First-principles data

Compound, Symmetry, Method, Volume [Å3/atom], experiment
orthorhombic In3PdPt2, #65, r²SCAN+rVV10, 20, -
cubic LuRhZn2, #225, r²SCAN+rVV10, 16, -
orthorhombic CuP3Si2, #44, HSE06+D3, 17, -
rhombohedral HgMo6S8, #148, r2SCAN, 19, -
CdGeO3 ilmenite, #148, r2SCAN, 11, CdGeO3 (C2/c): volume 13.41 Å³/atom (diffraction)
PdSnS, Pca21, r²SCAN+rVV10, 19, -
trigonal Br4CdLu2O2, #164, r2SCAN, 23, -
LiYPb, F-43m, r2SCAN, 24, -
PtSiO4, Cmcm, PBE, 11, -
tetragonal Bi3LiPt2, #115, PBE, 25, -
tetragonal As2CuY, #129, r²SCAN+rVV10, 18, "volume 18.67 Å³/atom (293 K, diffraction)"
monoclinic BGe2O7Si, #3, r²SCAN+rVV10, 15, -